At the r²SCAN+U level, NiIrO4 [Cmmm, #65] shows a volume of 10.3 Å³/atom.
At the r²SCAN level, BiB2O4(OH) [P31] shows a volume of 9.6 Å³/atom.
At the r²SCAN+rVV10 level, RbInBr3 [P-3] shows a volume of 35.5 Å³/atom.
According to r²SCAN, Sc2O2Se [Fddd, #70] has a volume of 14.5 Å³/atom.
At the r²SCAN+rVV10 level, Rb2BeSe2 [Ibam, #72] shows a volume of 28.8 Å³/atom.
According to r²SCAN, Hf4Ta2Al3C3 [C2/c, #15] has a volume of 15.6 Å³/atom.
At the r²SCAN level, triiron aluminide (Fe3Al) [P2/m, #10] shows a volume of 12.2 Å³/atom.
According to r²SCAN, Ti2TaPd3 [Cmmm, #65] has a volume of 15.6 Å³/atom.
At the r²SCAN+rVV10 level, C12H18F4O6 [P21212] shows a volume of 8.8 Å³/atom.
According to r²SCAN, Nb4MoRh [P2/m, #10] has a volume of 16.8 Å³/atom.
At the r²SCAN level, Ac2PH2I [P-3m1, #164] shows a volume of 24.1 Å³/atom.
At the r²SCAN level, CuP4I [P21] shows a volume of 23.5 Å³/atom.
According to r²SCAN, SrNi2Si [P6_3/mmc, #194] has a volume of 18.3 Å³/atom.
According to r²SCAN, NiGaSi [P4/nmm] has a volume of 13.8 Å³/atom.
At the r²SCAN+U level, Na2Fe(CO3)(SO4) [P2_1/m, #11] shows a volume of 12.9 Å³/atom.
According to r²SCAN, Sc2ZrNiIr2Al3 [Amm2, #38] has a volume of 16.6 Å³/atom.
At the r²SCAN level, Y3SnS6 [Cmc2_1, #36] shows a volume of 23.6 Å³/atom.
At the r²SCAN level, Ba4LaZr3O12 [Im-3m] shows a volume of 16.0 Å³/atom.
At the r²SCAN+rVV10 level, CsNaSeCl6 [P312] shows a volume of 33.2 Å³/atom.
According to r²SCAN, Cs2BaOs3O12 [R-3m, #166] has a volume of 15.7 Å³/atom.
According to r²SCAN+rVV10, calcium hydroxide chloride (Ca(OH)Cl) [P3m1, #156] has a volume of 15.9 Å³/atom.
At the r²SCAN level, V3Mn4Al [Pmmm, #47] shows a volume of 13.6 Å³/atom.
At the r²SCAN level, Sc4N2Te3 [Pnma, #62] shows a volume of 22.7 Å³/atom.
According to r²SCAN+rVV10, Cs2OsP2 [Ibam, #72] has a volume of 32.0 Å³/atom.
At the r²SCAN level, RbPuO3Cl [P2_1/m, #11] shows a volume of 20.9 Å³/atom.
At the r²SCAN level, Na2ZnGeS4 [I-4, #82] shows a volume of 22.7 Å³/atom.
At the r²SCAN level, caesium superoxide (CsO2) [C2/m, #12] shows a volume of 23.5 Å³/atom. As measured, CsO2 (I4/mmm) has a volume of 24.55 Å³/atom (diffraction).
According to r²SCAN, EuPdTeO6 [P312, #149] has a volume of 13.5 Å³/atom.
According to r²SCAN, Sc2V4Cu3C3 [C2/c, #15] has a volume of 12.3 Å³/atom.
According to r²SCAN, Ru4CuAl5 [P4/mmm, #123] has a volume of 13.2 Å³/atom.
At the r²SCAN level, Y2NiRh4P3 [P-4m2, #115] shows a volume of 15.7 Å³/atom.
According to r²SCAN+rVV10, Tl2MnTe2 [Ibam, #72] has a volume of 33.2 Å³/atom.